DFT results

Q: What does rVV10 give for C18H16Cl2N4Pd (P-1, no. 2)?
A: The volume is 10.3 Å³/atom.
As measured, it has a volume of 10.83 Å³/atom (293 K, diffraction).

Task: estimate the r²SCAN result for Zr2CoSi2 (C2/m, no. 12) (-1.5% uniaxial strain along [001]).
Answer: volume 15.8 Å³/atom

Q: What does PBEsol give for Pt7In3 (C2/m, no. 12) (-1.6% uniaxial strain along [010])?
A: The volume is 16.2 Å³/atom.

Q: What does PET-OMat-S (machine-learned potential) give for CaMnTeSO8 (P3m1, no. 156) (remark: without LO-TO splitting)?
A: The highest zone-center phonon frequency is 1076 cm-1.

Q: What does r²SCAN give for Ag3AsO4 (R3c, no. 161) (+0.5% uniaxial strain along [11-20])?
A: The energy relative to the unstrained cell is 0.018 meV/atom and the uniaxial stress, positive in tension is 0.144 GPa.

Task: estimate the r²SCAN result for Ga5B2P4Sb3 (R3m).
Answer: density 4.895 g/cm³, mean distance to the nearest neighbour 2.290 Å, lattice constant a 3.878 Å, lattice constant c 67.15 Å and mean distance from the B site to its 4 nearest neighbours 2.301 Å

Q: What does r²SCAN give for NiSn (C2/m, no. 12)?
A: The volume is 16.4 Å³/atom.
In experiments on NiSn (P63/mmc), the volume is 18.18 Å³/atom (diffraction).

Q: What does PBEsol+DMFT give for ZrIrNiSn (R3m, no. 160)?
A: The calculated band gap is 0.00 eV.

Task: estimate the PBEsol result for a sheet of ZrReS4 (on the lattice of MoReS4).
Answer: density of states within about 0.2 eV of the Fermi level 0.582 states/eV per atom

Q: What does PBEsol give for MgPbSnTe3 (P3m1, no. 156) (-1.5% uniaxial strain along [0001])?
A: The energy relative to the unstrained cell is 0.735 meV/atom and the uniaxial stress, positive in tension is -0.581 GPa.

Q: What does PBEsol give for MnTaNb (P3m1, no. 156) (on the lattice of TiTaNb)?
A: The bulk modulus is 124 GPa.

Q: What does PBEsol give for HfGeSi2O8 (P3) (+0.8% biaxial strain in the (0001) plane)?
A: The energy relative to the unstrained cell is 0.064 meV/atom and the mean in-plane stress, positive in tension is 0.315 GPa.

Q: What does mBEEF give for L12 FePt3 (-0.8% uniaxial strain along [111]) (remark: not the ground state)?
A: The net magnetic moment is 1.10 μB/atom.
Experiment gives unstrained FePt3 (disordered fcc, Fm-3m) a saturation moment per atom of 1 μB (disordered by cold working, low temperature).

Q: What does PBEsol give for NbVRu4Zn2 (P4/mmm, no. 123) (+1% uniaxial strain along [110], other dimensions held)?
A: The density of states within about 0.2 eV of the Fermi level is 0.644 states/eV per atom, the energy relative to the unstrained cell is 1.505 meV/atom and the uniaxial stress, positive in tension is 3.983 GPa.

Task: estimate the MACE-MPA-0 (machine-learned potential) result for ZrRuOsAl (F-43m, no. 216) (on the lattice of ZrRuFeAl).
Answer: bulk modulus 268 GPa

Task: estimate the HSE06@PBE result for ordered MgS0.5Se0.5 (C2/c, no. 15).
Answer: calculated band gap 3.13 eV

Q: What does HSE06 give for Pb5SnS5Se (Pm) (-1% uniaxial strain along [100])?
A: The calculated smallest direct gap is 0.463 eV.

Q: What does r²SCAN give for Co (R-3m)?
A: The volume is 10.7 Å³/atom.
In experiments on Co (Fm-3m), the volume is 11.13 Å³/atom (diffraction).

Q: What does LDA give for MgSn2S2Se (I4mm, no. 107) (remark: doubtful: the gap is so narrow that the bands may be inverted)?
A: The hole mass (harmonic mean over directions) is 0.124 m_e.

Q: What does r²SCAN give for Na2AuCoO4 (Pm, no. 6) (at 8 GPa)?
A: The net magnetic moment is 0.00 μB/atom.

Q: What does PET-OMat-S (machine-learned potential) give for Zr2MnAg (P4/mmm, no. 123) (at 7.5 GPa)?
A: The volume is 17.4 Å³/atom.

Q: What does SCAN give for PbTe (P63/mmc, no. 194) (+2% uniaxial strain along [0001])?
A: The energy relative to the unstrained cell is 2.076 meV/atom and the uniaxial stress, positive in tension is 1.023 GPa.

Q: What does rVV10 give for InBiSe2 (R3m, no. 160) (+1.5% uniaxial strain along [1-100], other dimensions held)?
A: The hole mass (harmonic mean over directions) is 0.143 m_e, the energy relative to the unstrained cell is 1.146 meV/atom and the uniaxial stress, positive in tension is 0.793 GPa.

Task: estimate the r2SCAN+D3(BJ) result for V5Se2 (I4/mmm).
Answer: lattice constant a 3.108 Å, lattice constant c 21.96 Å, density 6.458 g/cm³ and mean distance to the nearest neighbour 2.546 Å